Computed values

| Compound | Space group | Case | Theory | MLIP-BTE ⟨κ_lat⟩ at 300 K [W/(m·K)] | Largest eigenvalue of the κl tensor at 300 K (MLIP + BTE) [W/(m·K)] | Lattice thermal conductivity along the least conductive direction at 300 K (BTE, machine-learned potential) [W/(m·K)] | Ratio of maximum to minimum directional lattice thermal conductivity at 300 K from the Boltzmann transport equation with a machine learning interatomic potential | κL,avg (300 K, isotopically pure, BTE, MLIP) [W/(m·K)] | Average fractional linewidth Γ/ω at T = 300 K from the phonon BTE with an ML potential [%] | experiment |
|---|---|---|---|---|---|---|---|---|---|---|
| Ta2Sr2BaSi2N8 | Pca2_1, no. 29 | temperature: 300 | Boltzmann equation in PET-MAD, on a structure that the potential relaxed and DFT didn't | 1.11 | 1.32 | 1.00 | 1.32 | 1.11 | 3.22 | - |
| HfGeO4 (hafnium germanate) | Cmmm, no. 65 | temperature: 300, grain: 20 | Boltzmann equation in PET-MAD, on a structure that the potential relaxed and DFT didn't | 22.26 | 26.25 | 17.18 | 1.53 | 22.55 | 1.69 | - |
| BiNaTe2 | Fd-3m, no. 227 | temperature: 300 | Boltzmann equation in PET-MAD, on a structure that the potential relaxed and DFT didn't | 0.89 | 0.89 | 0.89 | 1.00 | 0.89 | 6.04 | BiNaTe2 (alloy, Fm-3m): thermal conductivity = 0.64 W/(m K) (300 K) |
| YIn4GaN6 | R3m | temperature: 300, grain: 50 | Boltzmann equation in PET-MAD, on a structure that the potential relaxed and DFT didn't | 22.03 | 23.11 | 21.50 | 1.07 | 22.14 | 0.50 | - |
| GaAlF6 | R-3 | temperature: 300 | Boltzmann equation in PET-MAD, on a structure that the potential relaxed and DFT didn't | 11.37 | 13.99 | 10.06 | 1.39 | 11.40 | 1.54 | - |
| ordered Ta0.75Nb0.25BO4 | P-4m2, no. 115 | temperature: 300, grain: 20 | Boltzmann equation in PET-MAD, on a structure that the potential relaxed and DFT didn't | 32.01 | 35.01 | 30.50 | 1.15 | 32.12 | 0.72 | - |
| SnTiO4 | I4_1md, no. 109 | temperature: 300 | Boltzmann equation in PET-MAD, on a structure that the potential relaxed and DFT didn't | 5.14 | 6.36 | 4.53 | 1.40 | 5.16 | 4.70 | - |
| CuLuPbS3 | Pnma, no. 62 | temperature: 300 | Boltzmann equation in PET-MAD, on a structure that the potential relaxed and DFT didn't | 0.65 | 1.03 | 0.35 | 2.96 | 0.65 | 6.54 | - |